When HfTaMoC3 (P-3m1) (-1.5% uniaxial strain along [11-20]) is calculated with PET-MAD-S 1.6 (machine-learned potential), the mean atomic volume is 11 Å3/atom.

Experimentally, TiO (Fm-3m) has a volume of 9.89 Å³/atom (diffraction). When epsilon-TiO is calculated with DFT (LDA), the mean atomic volume is 10 Å3/atom.

When orthorhombic Mn2TlO4 (Pnma) is calculated with PBE+U, the mean atomic volume is 14 Å3/atom.

We ran DFT-PBEsol on rhombohedral NbWAl10 (R-3) (ε_[0001] = +1%, uniaxial) and found that its mean atomic volume is 16 Å3/atom.

In experiments on Tl2SnCl6 (Fm-3m), the volume is 27.53 Å³/atom (diffraction). When cubic Tl2SnCl6 (Fm-3m) is calculated with DFT (LDA), the mean atomic volume is 24 Å3/atom.

We ran r2SCAN+rVV10 on GaPbTe (R-3m) (-0.5% biaxial strain in the (0001) plane) and found that its mean atomic volume is 32 Å3/atom.

When trigonal HfZrCrN3 (P3m1) (ε_[1-100] = +1.5%, uniaxial) is calculated with DFT-PBEsol, the mean atomic volume is 11 Å3/atom.

We ran DFT-PBEsol on ScGaN2 (R-3m) (-0.5% biaxial strain in the (0001) plane) and found that its mean atomic volume is 10 Å3/atom.

When tetragonal SiGe (I-4m2) (P = 2 GPa) is calculated with DFT-r2SCAN, the mean atomic volume is 17 Å3/atom.

When Si3Sn (P-4m2) (+1.6% biaxial strain in the (001) plane) is calculated with DFT (LDA), the mean atomic volume is 23 Å3/atom.

Experimentally, HfN (Fm-3m) has a volume of 11.53 Å³/atom (diffraction). When rocksalt HfN is calculated with rev-vdW-DF2, the mean atomic volume is 12 Å3/atom.

When 3R-MoSe2 (+1.5% equibiaxial strain in (0001)) is calculated with DFT (LDA), the mean atomic volume is 20 Å3/atom.